6H-perovskite Ba3ZnRu2O9 / DFT-r2SCAN / volume: 13.7 Å³/atom
tetragonal La4ScIn5 [P4/mmm] / DFT-r2SCAN / volume: 29.1 Å³/atom
LaCu4Al2 [I4/mmm] / DFT-r2SCAN / volume: 15.7 Å³/atom
Ca2Ni3ZnGe4 [P-4m2] / DFT-r2SCAN / volume: 16.6 Å³/atom
tetragonal YCoIrSi2 [I-4m2] / DFT-r2SCAN / volume: 15.5 Å³/atom
monoclinic Sr2Au2Bi3 [C2/m] / r2SCAN+rVV10 / volume: 28.6 Å³/atom
Zr5FeBi2 [Pbam] / DFT-r2SCAN / volume: 22.6 Å³/atom
monoclinic MeCN (C2H3N) [P21/c] / r2SCAN+rVV10 / volume: 9.6 Å³/atom; vs expt.: volume 9.72 Å³/atom (293 K, diffraction)
tetragonal Sr2Rh4IrSb3 [P-4m2] / DFT-r2SCAN / volume: 21.1 Å³/atom
Ba7Ga10 [R-3m] / DFT-r2SCAN / volume: 29.1 Å³/atom
orthorhombic Cu9Ta16O48 [Fmmm] / DFT-r2SCAN / volume: 11.7 Å³/atom
C13H14N2 [P-1] / r2SCAN+rVV10 / volume: 9.0 Å³/atom
rhombohedral K2Zr(NH2)6 [R-3c] / DFT-r2SCAN / volume: 9.5 Å³/atom
tetragonal LiRuTeO6 [P42nm] / DFT-r2SCAN / volume: 10.6 Å³/atom
cubic Sr2NiPtZn6 [Fm-3m] / DFT-r2SCAN / volume: 21.0 Å³/atom
triclinic Cs2Cr2UO9(NO3)2 [P-1] / DFT-r2SCAN / volume: 17.3 Å³/atom